{"compound": "cubic spinel CdIn2O4", "measured": "volume = 13.75 Å³/atom (diffraction)", "method": "PBEsol", "V/N [Å³/atom]": 14}
{"compound": "FeB", "space_group": "Pnma", "system": "-1% biaxial strain in the (010) plane", "measured": "unstrained FeB (Pnma): ordered moment = 1.1 μB (for Fe, 4 K, magnetisation)", "method": "PBEsol", "average DOS within approximately ±0.2 eV of the Fermi level [states/eV per atom]": 0.806, "spin polarization P close to the Fermi level [%]": -78.77, "maximum spin magnetic moment on a single atom [μ_B]": 1.138, "strain energy per atom [meV atom⁻¹]": 1.732, "half-trace of the in-plane stress tensor (compression negative) [GPa]": -3.474}
{"compound": "rhombohedral InF3", "space_group": "R-3c", "measured": "a = 5.419, c = 14.43 Å (VF3 type), density = 4.39 g/cm³ (hexagonal, 298 K)", "method": "r2SCAN", "a-axis length [Å]": 5.245, "c [Å]": 14.71, "ρ [g/cc]": 4.885, "mean NN distance [Å]": 2.083}
{"compound": "rhombohedral PbSiBi2", "space_group": "R3m", "method": "SCAN", "average DOS within approximately ±0.2 eV of the Fermi level [states/eV per atom]": 0.405}
{"compound": "tetragonal TaIrCo2", "space_group": "P4/mmm", "method": "LDA (VWN)", "average DOS within approximately ±0.2 eV of the Fermi level [states/eV per atom]": 0.814, "mean Fermi velocity ⟨vF⟩ [10⁵ m/s]": 3.166}
{"compound": "cubic KRbInAgCl6", "space_group": "F-43m", "method": "PBEsol", "ΔEf [eV atom⁻¹]": -1.4}
{"compound": "WReSe4", "space_group": "P21/m", "system": "at 6 GPa", "method": "optB88-vdW", "V/N [Å³/atom]": 20}
{"compound": "Pt2GeSi", "space_group": "P21/m", "method": "r2SCAN", "average DOS within approximately ±0.2 eV of the Fermi level [states/eV per atom]": 0.231}
{"compound": "MnP-type PtSi", "system": "at 12 GPa", "measured": "PtSi (Pnma) at ambient pressure: volume = 14.79 Å³/atom (diffraction)", "method": "r2SCAN", "V/N [Å³/atom]": 14}
{"compound": "trigonal CdCu2O3", "space_group": "P3m1", "method": "PBEsol", "remark": "doubtful", "magnetic moment [Bohr magnetons per atom]": 0.1}
{"compound": "Cu2CoSiS4", "space_group": "I-42m", "system": "at 5 GPa", "method": "HSE06", "maximum spin magnetic moment on a single atom [μ_B]": 2.388}
{"compound": "Cu2GaAlO4", "space_group": "P-3m1", "system": "+1% biaxial strain in the (0001) plane", "method": "MACE-MPA-0 (machine-learned potential)", "strain energy per atom [meV atom⁻¹]": 1.844, "half-trace of the in-plane stress tensor (compression negative) [GPa]": 2.681}
{"compound": "orthorhombic ThAu", "space_group": "Cmcm", "system": "-1.5% biaxial strain in the (001) plane", "method": "PBEsol", "average DOS within approximately ±0.2 eV of the Fermi level [states/eV per atom]": 1.033, "mean Fermi velocity ⟨vF⟩ [10⁵ m/s]": 3.245, "strain energy per atom [meV atom⁻¹]": 4.234, "half-trace of the in-plane stress tensor (compression negative) [GPa]": -1.860}
{"compound": "rhombohedral HfSiC2", "space_group": "R3m", "method": "PBE", "ρ [g/cc]": 7.198, "mean NN distance [Å]": 1.976, "a-axis length [Å]": 3.312, "c [Å]": 16.80, "average of the 4 shortest interatomic distances from the Hf site [Å]": 2.139}
{"compound": "trigonal SnSi3C4", "space_group": "P3m1", "method": "GFN1-xTB (tight binding)", "theoretical VBM–CBM gap [eV]": 2.0}
{"compound": "Ge5SiN8", "space_group": "Pm", "system": "+1% biaxial strain in the (100) plane", "method": "r2SCAN", "theoretical lowest direct bandgap [eV]": 2.902}
{"compound": "tetragonal CaPbTi2O6", "space_group": "P4/mmm", "method": "PBEsol", "V/N [Å³/atom]": 12}
{"compound": "MnFeCo3Ni3", "space_group": "P-4m2", "method": "SevenNet-0 (machine-learned potential)", "ΔEf [eV atom⁻¹]": 0.0}
{"compound": "monoclinic Ga3AlP4", "space_group": "Cm", "method": "r2SCAN", "minimum first-shell coordination distance d_min of Ga [Å]": 2.361, "maximum distance from Ga to its first-shell neighbors [Å]": 2.364}
{"compound": "Co3NiGeSi3", "space_group": "R3", "system": "on the lattice of Co3PtGeSi3", "method": "PBEsol", "average DOS within approximately ±0.2 eV of the Fermi level [states/eV per atom]": 0.440}
{"compound": "orthorhombic W2MoO9", "space_group": "Cmmm", "method": "MACE-MPA-0 (machine-learned potential)", "Hill-averaged shear modulus GH [GPa]": 94.67, "Young's modulus (Voigt–Reuss–Hill average) [GPa]": 237.0, "VRH Poisson's ratio": 0.251, "isotropic aggregate VP [km/s]": 7.282, "S-wave velocity of the polycrystalline material [km/s]": 4.196, "Debye temperature from elastic constants [K]": 554.7}
{"compound": "tetragonal ReMoO6", "space_group": "P4/mnc", "method": "MACE-MPA-0 (machine-learned potential)", "Hill-averaged shear modulus GH [GPa]": 103.6, "Young's modulus (Voigt–Reuss–Hill average) [GPa]": 264.3, "max. Γ phonon freq. (computed cell) [cm-1]": 937.6, "VRH Poisson's ratio": 0.275, "isotropic aggregate VP [km/s]": 7.705, "S-wave velocity of the polycrystalline material [km/s]": 4.292}
{"compound": "BeBrCl", "space_group": "Ima2", "system": "-1% uniaxial strain along [001]", "method": "r2SCAN+D3(BJ)", "V/N [Å³/atom]": 24}
{"compound": "monoclinic HfZrTi2Si4", "space_group": "Pm", "system": "+3% biaxial strain in the (010) plane", "method": "SevenNet-l3i5 (machine-learned potential)", "V/N [Å³/atom]": 17}